At the HSE06 with spin-orbit coupling level, Hg3S2F2 in I213 shows an excess of the least direct gap over the band gap by HSE06 with spin-orbit coupling of 0.18 eV and a narrowing of HSE06's band gap by spin-orbit coupling of 0.02 eV. According to DD-r2SCANH with spin-orbit coupling, Ac2SeF4 in R-3m has an excess of the least direct gap over the band gap by DD-r2SCANH of 0.00 eV. At the r2SCAN level, Cr2Li5H13 in P1 shows a density of 1.57 g/cm³, an energy above competing phases of 30 meV/atom and a cohesive energy of 2.51 eV/atom. Measurements on Ca2CdSb2 (Pnma) find a volume of 29.25 Å³/atom (120 K, diffraction). According to r2SCAN+rVV10, Ca2CdSb2 in Pnma has a volume of 29 Å³ per atom. According to r2SCAN, VBeKO4 in I-4 has a density of 2.58 g/cm³ and a cohesive energy of 5.63 eV/atom. At the PBE level, cesium oxide in P-62m shows a net magnetic moment of 0.0 μB per atom. At the HSE06 level, Cs5S2Cl in P21/c shows a calculated band gap of 3.1 eV. At the r2SCAN+rVV10 level, Rh4Mn5Te4 in P-43m (remark: the magnetic order is undecided) shows a largest atomic moment of 4.05 μB, a magnetisation of 0.65 T, a size of the spin polarisation at Fermi level of 57 % and a lead of parallel spins over the best other order of -58.2 meV per magnetic atom. At the r2SCAN level, Fe2MnB in I-4 shows a net magnetic moment of 1.9 μB per atom. At the PBE level, AlAu2U in Pnma shows a formation energy of -0.3 eV per atom. According to PBEsol+DMFT at 600 K with a fixed double counting, paramagnetic, Co2ZrHf in Fm-3m (double counting: fixed, kelvin: 600) has a paramagnet's gap by DMFT of 0.0 eV, a mass enhancement by DMFT of 1.6, an electronic heat capacity coefficient γ by DMFT, per formula unit of 16.2 mJ/(mol K²), a paramagnet's largest lasting local moment along one axis by DMFT of 0.4 μB and a largest instantaneous local moment along one axis by DMFT of 1.48 μB. At the r2SCAN level, Ir2NdGe2 in I4/mmm (remark: 4f moments left out) shows a net magnetic moment of 0.0 μB per atom. In the lab, VF2 (P42/mnm) shows a volume of 12.44 Å³/atom (diffraction). According to r2SCAN+rVV10, VF2 in P-31m has a volume of 12 Å³ per atom. At the r2SCAN level, Ti2O in P321 shows a volume of 12 Å³ per atom. According to r2SCAN, Ni3CoMg2 in P63/mmc (spin polarisation off) has a calculated band gap of 0.0 eV. At the r2SCAN+U level, strontium cobalt vanadate in I41cd shows a formation energy of -2.3 eV per atom.